Simulation summary

Crystal; Space group; Case; Theory; Remark; Result; expt.
trigonal Ti₂N₂Te; P-3m1, trigonal; -; DFT-PBEsol; -; energy of formation -1.3 eV/atom; -
Ni5CuGa4; P4/mmm; -1.6% biaxial strain in the (001) plane; DFT-PBEsol; -; "density of states within about 0.2 eV of the Fermi level 0.474 states/eV per atom; mean in-plane stress, positive in tension -1.273 GPa"; -
rhombohedral VB₂; R-3m, rhombohedral; lattice parameters set to CrB₂ values; hybrid DFT (HSE06); -; density of states within about 0.2 eV of the Fermi level 0.094 states/eV per atom; -
Nb3VO8; Pmmm; -1.6% uniaxial strain along [100]; DFT-PBEsol; doubtful; "energy relative to the unstrained cell 1.853 meV/atom; uniaxial stress, positive in tension -3.501 GPa"; -
orthorhombic Rb₂AuBi; Cmcm, orthorhombic; -; DFT (r2SCAN); doubtful; hole mass (harmonic mean over directions) 1.383 m_e; -
Bi3SbSeTe5; R3m; -; B1WC; -; calculated band gap 0.9 eV; -
trigonal Mn₂Co₃Zn; P-3m1, trigonal; -; PBEsol+SOC; -; net moment 1.2 μB/atom; -
trigonal Zr₃Se₂Te₄; P-3m1, trigonal; (0001) plane strained biaxially by -1.5%; SOGGA; -; density of states within about 0.2 eV of the Fermi level 0.304 states/eV per atom; -
orthorhombic InSb; Cmcm, orthorhombic; (010) plane strained biaxially by -0.5%; DFT (LDA); -; calculated band gap 0.0 eV; unstrained InSb (F-43m): band gap = 0.16 eV
V2MoSe6; P1; Cm order; PET-MAD-S 1.6 (machine-learned potential); doubtful: it includes the strain energy of another functional's geometry; energy relative to the C2/m order 13.63 meV/atom; -
RbTlRuF6; F-43m; on the lattice of KTlRuF6; DFT-PBEsol; doubtful: the average over energy may be far from the value at the Fermi level itself, and can even change the other way; density of states within about 0.2 eV of the Fermi level 0.870 states/eV per atom; -
CuAu-ordered CuGaS2; P-4m2; -; DFT-PBEsol; -; calculated smallest direct gap 0.429 eV; CuGaS2 (I-42d): band gap = 2.33 eV